DFT-PBEsol predicts that Sn3C2Ge [P3m1] has an enthalpy of formation of 0.7 eV per atom.

EAM (force field) gives Co1 Cu1 Ni1 [No. 156] a G_Hill of 70.31 GPa, a Hill-averaged Young's modulus of 183.2 GPa, a second-order elastic constant C11 of 275.9 GPa, a second-order elastic constant C12 of 108.6 GPa, a second-order elastic constant C13 of 82.75 GPa and a second-order elastic constant C33 of 291.1 GPa.

DFT-r2SCAN gives B3 ZnO a G_Hill of 41.09 GPa, a Hill-averaged Young's modulus of 113.0 GPa, a second-order elastic constant C11 of 176.2 GPa, a second-order elastic constant C12 of 136.9 GPa and a second-order elastic constant C44 of 67.02 GPa. In experiments on ZnO (hexagonal, P63mc), the Young's modulus is 122 GPa (polycrystal, 293 K). In experiments on ZnO (wurtzite, P63mc), the shear modulus is 43 GPa (single crystal, average computed from measured stiffnesses).

DFT-PBE gives the Vac_Al^0 defect (site 2 of 3) in ordered In0.5Al1.5O3 [No. 146] (40 atoms per supercell) a calculated widest band gap in the vicinity of the Fermi level of 3.072 eV and a calculated energy gap between occupied and unoccupied states of 0.000 eV.

DFT (LDA) predicts that Ag2 Co5 [No. 12] has a magnetic moment of 1.2 μ_B/atom.

DFT-r2SCAN predicts that a (001)-oriented Mo2 Si6 Ti1 surface [No. 21] (19.5 Å thick film) has a surface energy per unit area of 2.2 J/m2.

DFT-PBEsol predicts that As1 Ga3 In1 Sb3 [No. 38] has a calculated bandgap of 0.0 eV.

DFT-r2SCAN predicts that a film with its surfaces parallel to the (110) planes of Au1 Ti1 (thickness ≈ 7 Å) (remark: doubtful) has a work function φ of 4.1 eV.

DFT-PBE gives a (10-10)-oriented In surface [No. 194] (8.7 Å thick film) a calculated bandgap of 0.0 eV. Experimentally, bulk In (I4/mmm) has a band gap of 0 eV (a metal, no gap).

DFT-PBE gives a (010)-oriented ordered Ga0.5Al0.5Sb surface [No. 8] (11.0 Å thick film) an electron affinity (EA) of 4.1 eV.

r2SCAN+D4 predicts that a (100)-oriented Au1 K1 S1 surface [No. 63] (6.3 Å thick film) has an ionization energy of 4.7 eV.

PBEsol+D3 predicts that a sheet of CuGaI4 [C2/m] (3 layers) has a work function φ of 5.0 eV.

DFT-r2SCAN predicts that the Bi_Sn defect in S8 Sn3 Ti1 [No. 166] (1 in every 6 substituted) has a length of lattice vector a of 7.472 Å, a cell parameter along the c axis of 17.57 Å, an avg. dopant–NN distance (6 neighbors) of 2.712 Å and a relative variation of the volume per atom of 2.178 %.

r2SCAN+rVV10 gives the Vac_Co^0 defect in half-Heusler ZrCoBi (supercell size: 48 atoms, reference: pure elements) (remark: doubtful: it includes the strain energy of another functional's geometry) a formation enthalpy of 1.5 eV.

DFT-PBEsol gives a (10-10)-oriented Co3 Ir1 Ni2 surface [No. 164] (4.4 Å thick film) an electronic DOS in a window of about ±0.2 eV centered on the Fermi energy of 1.486 states/eV per atom, a spin polarization P close to the Fermi level of -51.25 % and a maximum atom-resolved spin moment of 1.878 μ_B.

PBE+D3 predicts that Al1 As3 Ga1 In1 [No. 8] (remark: doubtful: it includes the strain energy of another functional's geometry) has an enthalpy of formation of -0.4 eV per atom.

DFT-PBEsol gives the Y_La^0 defect in Al2 La1 O6 Y1 [No. 155] (40 atoms per supercell) a mean outward relaxation of the nearest neighbours around the defect of -0.106 Å and a largest host-atom relaxation distance of 0.106 Å.

DFT-r2SCAN predicts that CoPd2Ni5Si8 [Pm] has an average distance from Pd to its 10 nearest neighbors of 2.583 Å.

PET-MAD-S 1.6 (machine-learned potential) gives the Vac_S^0 defect (site 2 of 6) in S3 Se1 Ta1 W1 [No. 156] (supercell size: 36 atoms, reference: pure elements) (remark: doubtful: it includes the strain energy of another functional's geometry) a formation enthalpy of 3.7 eV.

BLYP gives a (101)-oriented C16 Zr2Fe surface (6.3 Å thick film) an electronic DOS in a window of about ±0.2 eV centered on the Fermi energy of 1.360 states/eV per atom.

SevenNet-0 (machine-learned potential) predicts that the C_N defect (site 4 of 4) in Al1 Ga2 N2 P1 [No. 156] (1 in every 12 substituted) has a ΔE_sub of 1.3 eV.

SCAN gives a two-dimensional structure of Ga1 Se1 an electron affinity (EA) of 3.9 eV.

revPBE+D3(BJ) gives a (110)-oriented Ca1 Cl1 P1 Sr1 surface [No. 123] (12.1 Å thick film) (remark: doubtful: it includes the strain energy of another functional's geometry) a surface energy per unit area of 0.5 J/m2.

DFT-PBEsol gives a (001)-oriented Ag surface [No. 225] (10.1 Å thick film) a surface energy per unit area of 1.1 J/m2. Measurements on Ag (Fm-3m) find a mean surface energy of 1.14 J/m² (crystal-vapour).

r2SCAN+D3(BJ) gives a (010)-oriented Al2 As1 In1 P2 surface [No. 44] (12.0 Å thick film) (remark: doubtful: it includes the strain energy of another functional's geometry) a surface energy per unit area of 1.2 J/m2.

r2SCAN+D4 predicts that Bi1 Sb1 Se1 Te2 [No. 6] (remark: doubtful: it includes the strain energy of another functional's geometry) has an enthalpy of formation of -0.2 eV per atom.

DFT-PBEsol predicts that the (10-10) surface of ThRhAl [P-62m] (18.4 Å film) has an electronic DOS in a window of about ±0.2 eV centered on the Fermi energy of 0.704 states/eV per atom.

DFT-PBE predicts that enargite-type Cu3PS4 has a length of lattice vector a of 7.311 Å, a cell parameter along the b axis of 6.370 Å and a cell parameter along the c axis of 6.103 Å. Experimentally, Cu3PS4 (Pmn21) has a = 7.282, b = 6.339, c = 6.075 Å (diffraction, on the paper's own axes).

DFT-PBEsol predicts that a two-dimensional structure of Hf1 S1 Se5 Sn2 has a length of lattice vector a of 3.757 Å, a cell parameter along the b axis of 19.55 Å, a mean nearest-neighbour (NN) spacing of 2.626 Å, a vertical height h between the lowest and highest atoms of 3.383 Å and an average distance from Se to its 3 nearest neighbors of 2.698 Å.

DFT-PBE predicts that F6 K2 Pt1 [No. 164] has a length of lattice vector a of 5.890 Å, a cell parameter along the c axis of 4.775 Å, a density ρ of 4.483 g/cm³, a mean nearest-neighbour (NN) spacing of 2.181 Å and a smallest interatomic separation of 1.964 Å. In the lab, it shows a = 5.76, c = 4.64 Å (trigonal).

DFT (LDA) gives a film with its surfaces parallel to the (001) planes of C1 Ta1 (thickness of about 13 Å, with substitution of the outermost Ta by Mo) an electronic DOS in a window of about ±0.2 eV centered on the Fermi energy of 0.410 states/eV per atom.

DFT-PBEsol predicts that the (001) surface of Zr3CN2 [Immm] (9.9 Å film) has a calculated bandgap of 0.0 eV.